First-principles data

1. C11H18N2O2 (space group #2): r2SCAN+SOC r2SCAN gap with SOC 4.70 eV
2. Ba2ZnS3 (space group #62): r2SCAN+SOC r2SCAN gap with SOC 2.31 eV [experimental value: band gap 3.18 eV (powder, optical absorption spectrum)]
3. Ba5Ti2As6 (space group #55): r2SCAN+SOC r2SCAN gap with SOC 0.57 eV
4. CaHf15O31 (space group #1): r2SCAN+SOC r2SCAN gap with SOC 3.82 eV
5. Lu2GeO5 (space group #15): r2SCAN+SOC r2SCAN gap with SOC 4.19 eV
6. LiSiB (space group #216): r2SCAN+SOC r2SCAN gap with SOC 0.34 eV
7. BaAl4S7 (space group #31): r2SCAN+SOC r2SCAN gap with SOC 3.58 eV
8. CsRbMgBr4 (space group #11): r2SCAN+SOC r2SCAN gap with SOC 4.81 eV
9. Li4Y3AsS8 (space group #166): r2SCAN+SOC r2SCAN gap with SOC 2.24 eV
10. LiBaAgSiS4 (space group #82): r2SCAN+SOC r2SCAN gap with SOC 2.37 eV
11. BaMgAsF (space group P4/nmm): r2SCAN+SOC r2SCAN gap with SOC 1.86 eV
12. C16H12Cl3NO3 (space group P-1): r2SCAN+SOC r2SCAN gap with SOC 3.00 eV